Calculated properties

formula, symmetry, case, theory, computed energy band gap [eV], measured
AlGeP, R3m, -, HSE06 hybrid DFT, 1.18, -
Ba2MoZnN (barium molybdenum zinc nitride), P4/mmm, -, HSE06 hybrid DFT, 0.00, -
ScSnTe, P4/nmm, +1% biaxial strain in the (001) plane, DFT-LDA, 0.00, -
Nb2Mo intermetallic, P4/mmm, -, BEEF-vdW, 0.00, -
In3Te4 (indium telluride), R-3m, uniaxial [1-100] strain of +0.75%, HSE06+D3(BJ), 0.00, -
MnCo2Ge (manganese cobalt germanide), Fm-3m, "(001) biaxial strain, ε = -1.5%", DFT-LDA, 0.00, "unstrained MnCo2Ge (L21 Heusler, Fm-3m): band gap = 0 eV (metallic, no gap)"
AuNiO2 (gold nickel oxide), P6_3/mmc, -, HSE06 hybrid DFT, 0.00, -
Cs3SO4H, P-43m, constrained to the Cs3SO4F lattice, vdW-DF2, 2.25, -